According to r2SCAN meta-GGA, ordered TiSi₀.₅Ge₀.₅ in Pmmm, No. 47 (remark: doubtful) has a density of states at the Fermi level of 0.496 states/eV per atom.
Measurements on In0.5Ga1.5O3 (alloy, monoclinic beta-Ga2O3 type (dominant), C2/m) find a band gap of 4.55 eV (film). According to r2SCAN meta-GGA, ordered In₀.₅Ga₁.₅O₃ in Cm, No. 8 has a calculated smallest direct gap of 2.285 eV.
At the DFT (PBEsol) level, Pb₂RuTaO₆ in Pmm2, No. 25 (remark: doubtful: it includes the strain energy of another functional's geometry) shows a formation energy of -1.78 eV per atom.
According to MACE-MPA-0 (machine-learned potential), V₄Ni₄GaSi₃ in P4̄3m, No. 215 has a longitudinal speed of sound in a polycrystal of 6.222 km/s, a transverse speed of sound in a polycrystal of 3.139 km/s and an elastic Debye temperature of 437.0 K.
At the DFT-LDA level, Al₅InN₆ in P3̄m1, No. 164 (+3.6% shear, axes [11̄00] and [0001]) shows a mean distance to the nearest neighbour of 2.024 Å, a shortest distance from N to its first shell of neighbours of 1.992 Å and a longest distance from N to its first shell of neighbours of 2.283 Å.
As measured, unstrained GaS (layered hexagonal, P63/mmc) has a highest zone-centre phonon of 359 cm⁻¹ (Raman spectroscopy). At the DFT-LDA level, beta-gallium(II) sulfide (+4.5% equibiaxial strain in (0001)) (remark: without LO-TO splitting) shows a highest zone-center phonon of 339 cm⁻¹.
According to DFT (PBE), lead scandium tantalate (Pb₂ScTaO₆) in P4/mmm, No. 123 (at 2 GPa) (remark: doubtful) has a hole mass (harmonic mean over directions) of 0.506 m_e.
At the DFT-LDA level, calcium nitride hydride (Ca₂NH) in P6̄m2, No. 187 (at 6 GPa) shows a calculated band gap of 1.15 eV.
According to PET-OMAD-S (machine-learned potential), a sheet of MoSeTe (+3% uniaxial strain along a shortest lattice vector, other dimensions held) has an energy relative to the unstrained cell of 8.718 meV/atom and a uniaxial stress, positive in tension of 2.777 N/m.
At the HSE06 hybrid DFT level, a free-standing 2D crystal of VSn₂PtS₈ (in-plane ε_xx = ε_yy = +1.6%) shows a magnetic moment of 0.08 μB per atom.
According to DFT (PBE), AuInSn₂ in P4mm, No. 99 (remark: doubtful: the k-mesh, or the interpolation on it, may be too coarse) has a density of states within about 0.2 eV of the Fermi level of 0.462 states/eV per atom and a mean Fermi velocity of 8.049 10⁵ m/s.
At the DFT (PBE) level, MgRuO₃ in Pnma, No. 62 shows a calculated band gap of 0.00 eV.
Experiment gives SnCl2 (Pnma) a bulk modulus of 31 GPa (powder, high-pressure XRD equation of state). According to DFT-LDA, SnCl2 in P-3m1 has a bulk modulus of 23 GPa.
At the revPBE level, CsAgO in I4/mmm, No. 139 (relaxed from I4/mmm) shows a calculated band gap of 1.59 eV.
According to r2SCAN meta-GGA, Ba₃Ir₂MnO₉ in P6₃/mmc, No. 194 has a largest spin moment on one atom of 4.330 μB.
At the MACE-MPA-0 (machine-learned potential) level, cubic trivanadium silicide (-1% equibiaxial strain in (001)) shows an energy relative to the unstrained cell of 2.465 meV/atom and a mean in-plane stress, positive in tension of -3.271 GPa.
At the revPBE+D3(BJ) level, Bi₃SbTe₆ in Cm, No. 8 (-1% equibiaxial strain in (100)) shows a calculated band gap of 0.22 eV.
According to DFT (PBEsol), KCu4Se3 in P4/mmm (+2.4% uniaxial strain along [100], other dimensions held) has a density of states within about 0.2 eV of the Fermi level of 0.412 states/eV per atom, an energy relative to the unstrained cell of 2.355 meV/atom and a uniaxial stress, positive in tension of 1.781 GPa.
At the DFT (PBE) level, NbWSi₄ in C2/m, No. 12 shows a shortest distance from W to its first shell of neighbours of 2.648 Å and a longest distance from W to its first shell of neighbours of 2.681 Å.
According to DFT (PBEsol), LaTiAl₂O₆ in P4/mmm, No. 123 (remark: doubtful: it includes the strain energy of another functional's geometry) has a formation energy of -2.85 eV per atom.
At the r2SCAN+D3(BJ) level, Ta2WMoS8 in Pmm2 (-3% biaxial strain in the (010) plane, other dimensions held) shows a mean distance to the nearest neighbour of 2.402 Å, a shortest distance from S to its first shell of neighbours of 2.396 Å and a longest distance from S to its first shell of neighbours of 2.437 Å.
According to DFT (PBEsol), NbW3 in Pm-3m has a lowest optical phonon at the zone centre (negative if imaginary) of 102.7 cm⁻¹.
At the DFT (PBEsol) level, Y₃Sc₂BN₆ in Cm, No. 8 shows a calculated smallest direct gap of 0.558 eV.
Measurements on BiSCl (SbSI type, Pnma) at ambient pressure find a band gap of 1.89 eV. According to HSE06 hybrid DFT, demicheleite-(Cl) (bismuth sulfochloride) (at 3 GPa) has a calculated smallest direct gap of 2.509 eV.
According to DFT-LDA, ZrPtGe₂Si₂ in C2, No. 5 has a density of states within about 0.2 eV of the Fermi level of 0.512 states/eV per atom.
At the DFT-LDA level, Ag₂NiSn in Pm, No. 6 (under biaxial strain of +2.25% in the (001) plane, other dimensions fixed) shows a density of states within about 0.2 eV of the Fermi level of 0.452 states/eV per atom.
At the DFT (PBE) level, SiGe in Imm2 shows a volume of 22.1 Å³ per atom.
According to PET-MAD-S 1.6 (machine-learned potential), palladium diselenide (PdSe₂) in Pbca, No. 61 (remark: doubtful: it includes the strain energy of another functional's geometry) has a formation energy of -0.28 eV per atom.
According to rev-vdW-DF2, CuMnSeTe in Fmm2, No. 42 (remark: not the ground state; doubtful) has a density of states within about 0.4 eV of the Fermi level of 0.718 states/eV per atom and a spin polarisation near the Fermi level of -2.18 %.
At the DFT-LDA level, a sheet of Sb2SeTe2 shows a lowest optical phonon at the zone centre (negative if imaginary) of 51.73 cm⁻¹.
According to DFT (PBEsol), ordered Ta₁.₆Nb₀.₄Ge in C2/m, No. 12 has a volume of 17.7 Å³ per atom.
According to DFT (PBE), FeMn₃ in Pm3̄m, No. 221 (remark: doubtful) has a lowest optical phonon at the zone centre (negative if imaginary) of 164.5 cm⁻¹.